Computed values

Calculations on chalcopyrite copper aluminum telluride with r2SCAN meta-GGA yield an atomic volume of 28 Å3/atom.
With r2SCAN meta-GGA, we obtain for Na2ZnF4 [Pbam] an atomic volume of 12 Å3/atom.
With r2SCAN meta-GGA, we obtain for Rb2GaAlSn4 [I-42d] an atomic volume of 31 Å3/atom.
With r2SCAN+rVV10, we obtain for BaBS3 [P1] an atomic volume of 25 Å3/atom.
Experimentally, CaSiN2 (Pbca) has a volume of 12.11 Å³/atom (150 K, diffraction). Calculations on CaSiN2 [I-42d] with r2SCAN meta-GGA yield an atomic volume of 12 Å3/atom.
As measured, Ni2B (I4/mcm) has a volume of 8.82 Å³/atom (diffraction). With r2SCAN meta-GGA, we obtain for dinickel boride (Ni2B) [I4/mcm] an atomic volume of 9 Å3/atom.
With HSE06 hybrid DFT, we obtain for Be2AlPN4 [Pmn21] an atomic volume of 8 Å3/atom.
With r2SCAN meta-GGA, we obtain for MnNiAl2 [Pmma] an atomic volume of 13 Å3/atom.